vdW-DF2 run on SrCp2 adsorbed on bare Cu(111), coverage 1.14 per nm², intact (remark: the same calculation in r2SCAN+rVV10 missed its lab check) finished: adsorption energy (negative if bound) = -0.90 eV
ωB97X-D3(BJ) run on gas-phase CH₃OH oxidative addition to the (acac)Rh fragment giving (acac)RhH(CH₃O), acac: acetylacetonate (remark: a ground state's spin is unsure) finished: activation entropy at 298 K and 1 bar (from separated reactants, singlet path) = -188.2 J/(mol K), zero-point contribution to the activation enthalpy (from separated reactants, singlet path) = -6.1 kJ/mol
DFT-r2SCAN run on polar Pca2₁ HfO₂ containing Ca on 3.12% of cation sites together with compensating O-site vacancies on 1.56% of O sites, ε_xx = ε_yy = +3% referred to the polar phase's (111) plane, this phase's own lowest-energy orientation, one SQS realization, Hf₃₁CaO₆₃ (remark: not checked against measurements) finished: energy relative to the polar Pca21 film = 0.0 meV per formula unit
DFT-r2SCAN run on amorphous InGaZnO4 of low density (5.24 g/cm³), Ga atom (bonded to 4 O; 3.59 Å from the defect) at an O vacancy (charge 0; the missing O was bonded to 1 In, 1 Ga and 1 Zn; nearest metals Ga at 1.5 Å, Zn at 1.7 Å, In at 2.3 Å, Zn at 3.0 Å and Zn at 3.2 Å) (remark: such values missed their lab check; a learned potential made the glass; the structure isn't a minimum in HSE06) finished: quadrupole coupling C_Q of ⁷¹Ga = -14.5 MHz, field-gradient asymmetry η = 0.32
rev-vdW-DF2 run on CCHCHCC(ads) on Ru(101̄5) (remark: this method missed its lab check) finished: formation energy (against CH4(g) and H2(g)) = 4.20 eV
B2GP-PLYP-D3(BJ)//ωB97X-D3(BJ) run on gaseous HfCp(OH), name: (cyclopentadienyl)(hydroxo)hafnium (remark: not checked against measurements) finished: vertical ionization energy = 6.22 eV, adiabatic ionization energy = 5.99 eV
ωB97M-V//ωB97X-D3(BJ) run on gas-phase dissociation GaMe(vinyl)⁺ → GaMe + C2H3⁺ (remark: not checked against measurements) finished: dissociation energy at 0 K = 4.22 eV
scalar-relativistic CCSD(T) run on single gas-phase pair of neutral He and Y atoms, state: lowest found, energy reference: free atoms (remark: not checked against measurements) finished: interaction energy (2.2 Å apart) = 0.447 eV, interaction energy (2.4 Å apart) = 0.333 eV, interaction energy (2.6 Å apart) = 0.253 eV, interaction energy (2.8 Å apart) = 0.188 eV, interaction energy (3 Å apart) = 0.136 eV, interaction energy (3.25 Å apart) = 0.088 eV
scalar-relativistic r2SCAN run on single gas-phase pair of neutral Na and Re atoms, lowest electronic state found, head-on collision, vs. center-of-mass energy (remark: not checked against measurements; lacks spin-orbit coupling, which matters here) finished: distance of closest approach (at 1 eV) = 2.140 Å, distance of closest approach (at 3 eV) = 1.903 Å, distance of closest approach (at 10 eV) = 1.569 Å, distance of closest approach (at 30 eV) = 1.282 Å, distance of closest approach (at 100 eV) = 0.991 Å
ωB97M-V//ωB97X-D3(BJ) run on gaseous HfF2(NMe2)2, name: bis(dimethylamido)difluorohafnium finished: change in the cation's energy on relaxing from the neutral's geometry = -0.63 eV
DFT-r2SCAN run on a-InGaO (In:Ga = 1:1), Ga atom (with a share of the trapped electrons; neighbours O at 1.86, 1.91 and 1.93 Å; nearest metal Ga at 2.43 Å; 2.97 Å from the defect) at interstitial H (charge -1; as a hydroxyl; nearest metals Ga at 2.4 Å, In at 2.6 Å, Ga at 2.9 Å, Ga at 3.0 Å and Ga at 3.1 Å) (remark: not checked against measurements; a learned potential made the glass; metals trap two of the electrons, and in HSE06 such forms are almost never as stable as charge +1; includes a lasting rearrangement of the glass; without the cell's charged background, about 0.2 eV higher per unit of positive charge; with the core hole its sign may differ) finished: initial-state Ga 1s binding-energy shift (relative to its element's mean in the defect-free film) = 0.06 eV, initial-state Ga 1s binding-energy shift (relative to the same atom without the defect) = 0.09 eV
transition-state theory on rev-vdW-DF2//r2SCAN+rVV10 run on dried amorphous SiO2, with strained, exposed Si and 1.4 free OH per nm², (dimethylamino)trimethylsilane adsorbed, 1.45 nm² cell (remark: not checked against measurements; one patch of a glass that a learned potential made; the slab has a lower form) finished: Arrhenius activation energy of molecular desorption (250 °C) = 1.55 eV, log10 of the rate constant of molecular desorption in s⁻¹ (150 °C) = 1.4, log10 of the rate constant of molecular desorption in s⁻¹ (250 °C) = 5.0, log10 of the rate constant of molecular desorption in s⁻¹ (350 °C) = 7.3, log10 of the rate constant of molecular desorption in s⁻¹ (450 °C) = 9.0
HSE06 + transition-state theory with r2SCAN prefactors run on vacant O site in amorphous Ga₂O₃, S2 (180-atom structural model) (remark: a learned potential made the glass; not checked against measurements) finished: log10 of the defect's diffusivity in cm²/s (charge +2, at 100 °C) = -26.0, log10 of the defect's diffusivity in cm²/s (charge +2, at 200 °C) = -20.8, log10 of the defect's diffusivity in cm²/s (charge +2, at 300 °C) = -17.4, log10 of the defect's diffusivity in cm²/s (charge +2, at 400 °C) = -15.2
HISS run on a C dangling bond (backed by three C, a C on a Si site of the top layer) near the interface of SiO2 on the polar faces of 4H-SiC (model 4), 0.9 Å into the 4H-SiC from interface 1, the Si face, (0001), of 4H-SiC against SiO2, total charge 0, reaction: C-H + H2O → C-OH + H2 (remark: one path at one site in one model; not checked against measurements) finished: energy of the initial state relative to the neutral passivated site alone and H2O in the gas = 0.21 eV, energy of the transition state relative to the neutral passivated site alone and H2O in the gas = 5.37 eV
ωB97M-V//r2SCAN+rVV10 run on otherwise clean GaAs(001)-β2(2×4), reaction CH3* + H* → CH4(g) (recombinative desorption) at a threefold atom at the trench's edge and the dimer atom that it bears (Ga-CH3 and As-H), 2.55 nm² cell (remark: not checked against measurements; the surface rearranged as it relaxed) finished: reaction energy (to the separated products) = 0.15 eV, reaction energy (to the adsorbed products, before desorption) = -0.10 eV, desorption energy of the gaseous product = 0.25 eV
RPBE ΔSCF on r2SCAN+rVV10 geometries run on Ir(111), with a quarter layer of O in fcc hollows (2×2), C atom (in CH3; bonded to 3 H, and to O of the surface) of reacted AlMeCl2 (split into AlCl2 (on Ir and O) and CH3 (on O)), coverage 0.98 per nm² (remark: its lab check passed, but had no case like this; other products may be lower) finished: core-level C 1s binding energy (from the Fermi level, calibrated to one measured line) = 285.33 eV
transition-state theory on HSE06-D3(BJ)//r2SCAN+rVV10 run on a-HfO₂ with an OH site density of 6.7 sites/nm², reaction O-H* + Hf(OtBu)4 → O-Hf(OtBu)3* + tBuOH (Hf(OtBu)4 = tetrakis(tert-butoxo)hafnium) at a full inhibitor layer of acetylacetone (enol) (bound by Hacac + OH* → C5H7O2* + H2O; 3.3 per nm²), 1.19 nm² slab cell, gas phase at 10 Pa (remark: not checked against measurements; crowded by its periodic images; from a constrained structure, not a true saddle; one patch of a glass that a learned potential made; the final products' energy is unknown; with estimated vibrations) finished: log10 of the net rate per site in s⁻¹, ignoring competing reactions (150 °C) = -46.6, log10 of the net rate per site in s⁻¹, ignoring competing reactions (250 °C) = -39.3, log10 of the net rate per site in s⁻¹, ignoring competing reactions (350 °C) = -34.3
PBEsol on r2SCAN geometries run on Pt(111)/a-HfO₂/Pt(111), model's 30 O atoms bonded to four Hf in the amorphous HfO2 in a stack (remark: atoms' shifts narrowly missed their lab check; one small model of the interface; the stack has a lower, rebuilt form; the shift's zero is unsure by a few tenths of an eV) finished: mean initial-state O 1s binding-energy shift (relative to the mean line 3 to 5.5 Å from the metal in the amorphous HfO2) = 0.12 eV, lowest initial-state O 1s binding-energy shift (relative to the mean line 3 to 5.5 Å from the metal in the amorphous HfO2) = -0.35 eV, highest initial-state O 1s binding-energy shift (relative to the mean line 3 to 5.5 Å from the metal in the amorphous HfO2) = 0.46 eV
transition-state theory on r2SCAN+rVV10 run on Cl-covered Si(001)-2×1 with rebonded SB steps, reaction Ge2H6(g) + Cl* → GeH3* + GeH3Cl(g) (exchange with a surface group; the two bonds swap partners) at a surface Si atom that is rebonded to a step, 4.73 nm² cell (remark: not checked against measurements) finished: log10 of the rate of crossing the barrier in s⁻¹ (from the gas at 1 Torr, per free site, 400 °C) = -13.5, log10 of the rate of crossing the barrier in s⁻¹ (from the gas at 1 Torr, per free site, 600 °C) = -10.0, log10 of the rate of crossing the barrier in s⁻¹ (from the gas at 1 Torr, per free site, 800 °C) = -7.7, log10 of the rate of crossing the barrier in s⁻¹ (from the gas at 1 Torr, per free site, 1000 °C) = -6.2, log10 of the rate constant of crossing the barrier in s⁻¹ (from the adsorbed state, 400 °C) = -4.7, log10 of the rate constant of crossing the barrier in s⁻¹ (from the adsorbed state, 600 °C) = -0.8
rev-vdW-DF2 run on reaction MoH2Cp2* → MoHCp2* + H* on Si-terminated tetragonal MoSi2(112) (remark: this method puts whole depositions too far uphill) finished: reaction energy (each species adsorbed separately) = -0.91 eV
r2SCAN+rVV10//rev-vdW-DF2 run on SiBr adsorbed on Si-terminated Mo3Si(110) (remark: the same calculation in rev-vdW-DF2 missed its lab check) finished: formation energy (against SiH4(g), HBr(g) and H2(g)) = -1.59 eV
HISS run on interstitial O₂ molecule in a-GaZnO with Ga:Zn = 2:1, site: beside a void, species at charge 0: triplet O₂, metal bonds: none for one O and Zn at 2.49 Å for the other, Fermi level: CBM, reference: O₂ gas (remark: a learned potential made the glass; not checked against measurements, and a related check on crystals missed; without dispersion; one site in one model) finished: formation energy (charge 0) = 0.84 eV, formation energy (charge -1) = -1.20 eV, formation energy (charge -2) = -3.06 eV
RPBE on rescaled PBEsol geometries run on nickel monoaluminide (Pm3̄m), (501)-oriented surface, miscut from aluminum-terminated (100), not reconstructed, energetically preferred edge in PBEsol at the middle of the chemical potential range, most undercoordinated atom Al with 8 neighbors, 0.5 Al atoms per period short of the bulk-plus-terrace count (remark: not checked against measurements) finished: work function = 4.0 eV; vs expt.: NiAl (Pm-3m): work function 4.8 eV (single crystal, (110) face)
PBE0-D3(BJ)/SMD//B3LYP-D4 with no outer waters run on ligand exchange reaction [Co(H₂O)₆]³⁺ + HO₂⁻ → [Co(HO₂)(H₂O)₅]²⁺ + H₂O in water, ligand, in any protonation state: peroxide (remark: the same calculation in ωB97M-V/SMD missed its lab check; the method's mean absolute error on like measurements is 8.8 log units; a ligand is largely a radical, so the oxidation state is only formal) finished: log10 of the binding constant at 25 °C = 45.5